Ni3Ge2 (R-3m) by r²SCAN => calculated E<sub>gap</sub> 0.00 eV
rhombohedral Lu<sub>6</sub>UO<sub>12</sub> by HSE => calculated E<sub>gap</sub> 3.61 eV
orthorhombic LaScO3 (Pnma) by r²SCAN+rVV10 => calculated E<sub>gap</sub> 4.51 eV; vs experiment: band gap = 6.0 eV (onset of optical conductivity)
Cd<sub>3</sub>BeTe<sub>4</sub> (P-43m, No. 215) by DD-r²SCANH with spin-orbit coupling => calculated E<sub>gap</sub> 2.14 eV